Simulation summary

With r2SCAN, we obtain for W3Re2C4 (P63/mmc) a shear modulus of 290 GPa and an elastic modulus (E) of 704 GPa.
Calculations on LaV2CP2 (P4/mmm) with r2SCAN yield a shear modulus of 114 GPa and an elastic modulus (E) of 273 GPa.
With r2SCAN, we obtain for HfZrN<sub>2</sub>Cl<sub>2</sub> (#160) a shear modulus of 19 GPa and an elastic modulus (E) of 49 GPa.
With r²SCAN+rVV10, we obtain for KLaZn<sub>2</sub>Sb<sub>2</sub>O (#129) a shear modulus of 20 GPa and an elastic modulus (E) of 51 GPa.
With r²SCAN+rVV10, we obtain for RuGa2Sb6 (P-1) a shear modulus of 46 GPa and an elastic modulus (E) of 114 GPa.
Calculations on TlDyS<sub>2</sub> (#166) with r²SCAN+rVV10 yield a shear modulus of 31 GPa and an elastic modulus (E) of 77 GPa.
Calculations on In (#63) with r²SCAN+rVV10 yield a shear modulus of 12 GPa and an elastic modulus (E) of 32 GPa. When In (A6, I4/mmm) is measured, the shear modulus is 3.68 GPa. When In (face-centred tetragonal, I4/mmm) is measured, the Young's modulus is 11 GPa.
With r2SCAN, we obtain for Ta<sub>2</sub>WC<sub>3</sub> (#164) a shear modulus of 216 GPa and an elastic modulus (E) of 538 GPa.
Calculations on NaMoSeS (#2) with r2SCAN yield a shear modulus of 47 GPa and an elastic modulus (E) of 116 GPa.
Calculations on SnGeO<sub>3</sub> (#148) with r²SCAN+rVV10 yield a shear modulus of 34 GPa and an elastic modulus (E) of 83 GPa.
Calculations on TaW<sub>2</sub>Pd (#131) with r2SCAN yield a shear modulus of 92 GPa and an elastic modulus (E) of 246 GPa.
With r2SCAN, we obtain for Zr<sub>21</sub>Si<sub>6</sub>C<sub>6</sub>N<sub>22</sub> (#164) a shear modulus of 179 GPa and an elastic modulus (E) of 433 GPa.
With r2SCAN, we obtain for KPt<sub>5</sub> (#191) a shear modulus of 72 GPa and an elastic modulus (E) of 187 GPa.
With r2SCAN, we obtain for BaMn<sub>4</sub>FeGe<sub>2</sub>Sb (#99) a shear modulus of 37 GPa and an elastic modulus (E) of 93 GPa.
With r2SCAN, we obtain for B2 ScCu (#221) a shear modulus of 45 GPa and an elastic modulus (E) of 116 GPa.
With r2SCAN, we obtain for NiTe<sub>2</sub> (#58) a shear modulus of 29 GPa and an elastic modulus (E) of 78 GPa.
With r2SCAN, we obtain for LaTh<sub>2</sub>C<sub>6</sub> (#15) a shear modulus of 46 GPa and an elastic modulus (E) of 120 GPa.
Calculations on LiMgHf<sub>2</sub>B<sub>6</sub> (#160) with r2SCAN yield a shear modulus of 79 GPa and an elastic modulus (E) of 191 GPa.
With r²SCAN+rVV10, we obtain for Ca3LaCu3O6Cl2 (I4mm) a shear modulus of 50 GPa and an elastic modulus (E) of 129 GPa.
Calculations on ZrAl<sub>2</sub>Ge (#51) with r2SCAN yield a shear modulus of 55 GPa and an elastic modulus (E) of 141 GPa.
Calculations on Sr<sub>5</sub>BiCuTi<sub>5</sub>O<sub>18</sub> (#143) with r2SCAN yield a shear modulus of 79 GPa and an elastic modulus (E) of 201 GPa.
With PBEsol, we obtain for RaIrGa<sub>4</sub> (#51) a shear modulus of 31 GPa and an elastic modulus (E) of 79 GPa.
Calculations on Sm<sub>3</sub>Sb<sub>5</sub>O<sub>12</sub> (#217) with r2SCAN yield a shear modulus of 45 GPa and an elastic modulus (E) of 110 GPa.
Calculations on Ba2Sr(O2)3 (C2/m) with r2SCAN yield a shear modulus of 42 GPa and an elastic modulus (E) of 107 GPa.
Calculations on LiMgScNb6O11 (P21/m) with r2SCAN yield a shear modulus of 90 GPa and an elastic modulus (E) of 230 GPa.
With r2SCAN, we obtain for Mg<sub>3</sub>Pd<sub>20</sub>Si<sub>6</sub> (#216) a shear modulus of 44 GPa and an elastic modulus (E) of 121 GPa.
With r2SCAN, we obtain for Cr<sub>2</sub>O<sub>3</sub> (#167) a shear modulus of 118 GPa and an elastic modulus (E) of 303 GPa. Experimentally, it has a shear modulus of 129 GPa and a Young's modulus of 283 GPa (bulk oxide).
Calculations on PdPtSi<sub>2</sub> (#11) with r2SCAN yield a shear modulus of 76 GPa and an elastic modulus (E) of 199 GPa.
Calculations on Pt<sub>5</sub>Zn<sub>3</sub> (#65) with r2SCAN yield a shear modulus of 71 GPa and an elastic modulus (E) of 192 GPa.
Calculations on RbPt<sub>2</sub>In<sub>3</sub> (#129) with r²SCAN+rVV10 yield a shear modulus of 18 GPa and an elastic modulus (E) of 47 GPa.
With r2SCAN, we obtain for Ta6PdPo (Cmcm) a shear modulus of 40 GPa and an elastic modulus (E) of 109 GPa.
Calculations on Ru<sub>2</sub>Ir<sub>2</sub>Si<sub>3</sub>As (#14) with r2SCAN yield a shear modulus of 119 GPa and an elastic modulus (E) of 304 GPa.